As measured, CaTiO3 (Pnma) has a formation enthalpy of -1661 kJ/mol (298 K, Kubaschewski's thermochemical tables). When cubic CaTiO3 (Pm-3m) is calculated with r²SCAN, the enthalpy of formation is -3.38 eV per atom. We ran r²SCAN on Ag3Ga (P-6m2) and found that its net magnetization is 0.00 Bohr magnetons per atom. When triclinic Ag2HgGeTeS3 (P1, #1) (gap: own, wavelength: 2000, thickness: 500) is calculated with r2SCAN with independent particles and r2SCANh's gap, at long wavelengths, the long-wavelength refractive index (IPA) is 2.80 and the zero-frequency birefringence at the independent-particle level is 0.175. When tetragonal AgZn2InS4 (I-42m, #121) is calculated with PBEsol, with the gap widened to HSE06's, the ion-clamped dielectric constant (E_g increased to the HSE06 value) is 5.8 and the static dielectric constant ε_0 with a scissor correction to the HSE06 gap is 9.3.